Computed values

CrMoCN (P3m1), substitutional Bi on the Mo site, site fraction 1/9
functional: DFT (PBE)
unit-cell parameter a: 2.861 angstrom
unit cell dimension c: 5.487 angstrom
doped-site bond distance d$_{avg}$, averaged over the 6 nearest neighbours: 2.425 angstrom

BaPtSi$_3$ (I4mm), neutral C interstitial, vs. pure elements, 25 atoms/cell
functional: r2SCAN+rVV10
remark: doubtful: it includes the strain energy of another functional's geometry
E$_f$: 1.3 eV

(11$\bar{2}$0)-oriented WC-type niobium nitride surface (P$\bar{6}$m2), slab thickness = 7.3 Å
functional: DFT (PBEsol)
near-Fermi-level density of states (DOS, window half-width ≈ 0.2 eV): 0.549 states/eV per atom

Cu$_3$NiAl$_4$ (Im$\bar{3}$m)
functional: r2SCAN meta-GGA
remark: doubtful: it includes the strain energy of another functional's geometry
NiAl–CuAl mixing energy (Pm$\bar{3}$m endmembers as reference): -33.81 meV atom⁻¹

Al$_4$PAs$_3$ (Pmm2), substitutional Ge on the P site, 1-in-4 doping, with -2.4% equibiaxial strain parallel to (001)
functional: MACE-MPA-0 (machine-learned potential)
ΔE$_{sub}$: 1.9 eV

TaNbWC$_3$ (Imm2)
functional: WC
near-Fermi-level density of states (DOS, window half-width ≈ 0.2 eV): 0.398 states/eV per atom

beta-germanium nitride, substitutional Al on the Ge site, dopant: Al, 16.7%
functional: DFT-LDA
remark: doubtful
total magnetic moment per cell: 0.001 Bohr magnetons
maximum atom-resolved spin moment: 0.069 Bohr magnetons

TaTeF2 (P4/mmm), neutral F vacancy, 32-atom cell
functional: rev-vdW-DF2
near-Fermi-level density of states (DOS, window half-width ≈ 0.4 eV): 0.516 states/eV per atom

Ti$_7$Nb$_3$Si$_6$ (P$\bar{6}$2m)
functional: r2SCAN meta-GGA
near-Fermi-level density of states (DOS, window half-width ≈ 0.4 eV): 0.793 states/eV per atom

(10$\bar{1}$0)-oriented wurtzite cadmium selenide surface (P6$_3$mc), slab thickness = 11.2 Å
functional: DFT (PBEsol)
E$_{vac}$ − E$_{VBM}$: 5.7 eV
observed: CdSe (P63mc): ionisation energy 6.6 eV (photoemission threshold)

(001)-oriented Ni$_3$In$_2$Bi$_2$ surface (C2/m), slab thickness = 15.7 Å
functional: r2SCAN+SOC
vacuum work function: 3.9 eV

(001)-oriented Ni$_3$In$_2$Sb$_2$ surface (C2/m), slab thickness = 15.4 Å
functional: DFT (PBE)
near-Fermi-level density of states (DOS, window half-width ≈ 0.2 eV): 0.575 states/eV per atom

Nb$_3$WO$_8$ (C222)
functional: revPBE
ΔH$_f$: -2.2 eV/atom

(111)-oriented cesium tin(IV) iodide double perovskite surface, slab thickness = 20.9 Å
functional: DFT (PBEsol)
E$_{vac}$ − E$_{VBM}$: 5.7 eV
observed: Cs2SnI6 (Fm-3m): ionisation energy 5.94 eV (powder, 300 K, UPS)

CuGaS$_2$ (copper gallium sulfide) (Cm), at a (10$\bar{1}$0) biaxial strain of -1%
functional: DFT-LDA
near-Fermi-level density of states (DOS, window half-width ≈ 0.4 eV): 0.191 states/eV per atom

(11$\bar{2}$0)-oriented TiHfCN surface (R$\bar{3}$m), slab thickness = 7.8 Å
functional: DFT (PBEsol)
near-Fermi-level density of states (DOS, window half-width ≈ 0.2 eV): 0.321 states/eV per atom

Sn$_2$BiNbO$_6$ (R3), 2D sheet, 2 layers thick
functional: r2SCAN+rVV10
hole effective mass (harmonic mean over directions): 0.665 mₑ

ZrTiS2Se2 (P3m1), neutral S vacancy (next to 3 Zr), under -3% of biaxial strain in the (0001) plane, 24-atom cell
functional: PBE+D3(BJ)
remark: doubtful
total magnetic moment per cell: 0.121 Bohr magnetons
maximum atom-resolved spin moment: 0.017 Bohr magnetons

MoGeSi (I4mm)
functional: revPBE
near-Fermi-level density of states (DOS, window half-width ≈ 0.2 eV): 0.129 states/eV per atom

stishovite (SiO2) (P42/mnm), N substituting for O, 25% N
functional: DFT (PBE)
remark: doubtful
maximum atom-resolved spin moment: 0.299 Bohr magnetons

W$_2$SSe$_3$ (Pmn2$_1$), substitutional Sb on the Se site (site 1 of 3), dopant: Sb, 16.7%
functional: PBE+D3(BJ)
unit-cell parameter a: 3.210 angstrom
b-axis length: 13.05 angstrom
unit cell dimension c: 5.658 angstrom
doped-site bond distance d$_{avg}$, averaged over the 3 nearest neighbours: 2.828 angstrom
per-atom volume change ΔV/V$_0$: 2.402 %

Ge (germanium)
functional: AM05
near-Fermi-level density of states (DOS, window half-width ≈ 0.4 eV): 0.037 states/eV per atom
polycrystalline shear modulus in the Voigt-Reuss-Hill approximation: 46.89 GPa
E$_{Hill}$: 113.6 GPa
elastic stiffness coefficient c$_{11}$: 112.2 GPa
elastic stiffness coefficient c$_{12}$: 42.31 GPa
elastic stiffness coefficient c$_{44}$: 57.10 GPa
observed: shear modulus 53.82 GPa (cubic, 298 K), Young's modulus 131.6 GPa (isotropic aggregate from single-crystal data), C11 129 GPa (single crystal, 300 K), C12 48 GPa (cubic, single crystal, 298 K), C44 67.1 GPa (single crystal, 298 K)

(100)-oriented TiVGe$_2$ surface (Imm2), slab thickness = 9.5 Å
functional: DFT (PBEsol)
average nearest-neighbor distance: 2.531 angstrom
slab thickness d between the centres of the outermost atoms: 7.980 angstrom
minimum interatomic distance: 2.472 angstrom

Mn2AlB2 MAB phase (Cmmm), Fe substituting for Mn, 1 in 10
functional: DFT (PBEsol)
unit-cell parameter a: 2.871 angstrom
b-axis length: 11.00 angstrom
unit cell dimension c: 2.806 angstrom
doped-site bond distance d$_{avg}$, averaged over the 6 nearest neighbours: 2.117 angstrom
per-atom volume change ΔV/V$_0$: 0.341 %